| Crystal | Symmetry | System | Functional | Calculated band gap [eV] | experimental value |
|---|---|---|---|---|---|
| zinc-blende ZnSe | - | - | GW (G₀W₀@PBEsol) | 2.3 | band gap 2.8 eV (0 K) |
| cubic BAs | F$\bar{4}$3m | under an applied pressure of 10 GPa | DFT (PBEsol) | 1.0 | BAs (cubic, F-43m) at ambient pressure: band gap 1.81 eV |
| hexagonal diamond Si | P63/mmc | +1.5% biaxial strain in the (10-10) plane | GW (G₀W₀@PBE) | 0.8 | unstrained Si (4H, P63/mmc): optical gap 1.2 eV (single crystal) |
| Al$_2$GaP$_3$ | I$\bar{4}$m2 | - | GW (G₀W₀@PBEsol) | 2.2 | - |
| rutile GeO$_2$ | - | - | PBE0@PBE | 4.2 | band gap 4.68 eV (rutile, 10 K, optical absorption) |
| BaLiAs | P$\bar{6}$m2 | under an applied pressure of 1 GPa | HSE06@PBE | 1.2 | - |
| Mo$_3$W | P2/m | - | DFT (PBEsol) | 0.0 | - |
| hexagonal close-packed Zn | - | under biaxial strain of +2.4% in the (0001) plane | DFT (PBE) | 0.0 | unstrained Zn (P63/mmc): band gap 0 eV (a metal, no gap) |
| wurtzite HgS | P63mc | - | mBJ | 0.7 | HgS (trigonal): band gap 2.0 eV (approximate value) |
| BN | F-43m | - | HSE06@PBE | 5.9 | band gap 6.4 eV (zincblende, 300 K, indirect) |
| InI | Cmcm | - | HSE06@PBE | 1.7 | - |
| GaScYN$_3$ | P3m1 | under biaxial strain of -2.25% in the (0001) plane | mBJ | 1.7 | - |
| zinc-blende GaP | F$\bar{4}$3m | under biaxial strain of +1.6% in the (001) plane | GW (G₀W₀@LDA) | 2.0 | unstrained GaP (zinc blende, F-43m): band gap 2.34 eV (10 K) |
| cubic diamond (C) | - | under biaxial strain of -2% in the (001) plane | PBE+D3(BJ) | 4.0 | unstrained C (diamond, Fd-3m): band gap 5.3 eV (0 K) |
| InAlP2 | P-4m2 | -3.6% uniaxial strain along [100] | GW (G₀W₀@LDA) | 2.0 | Al0.5In0.5P (alloy, F-43m): smallest direct gap 2.61 eV (film, 6e+17 carriers per cm³, p-type cladding layer in laser structure, photoreflectance) |
| CaMg2Sb2 | P-3m1 | +1% biaxial strain in the (0001) plane | HSE06 hybrid DFT | 1.2 | - |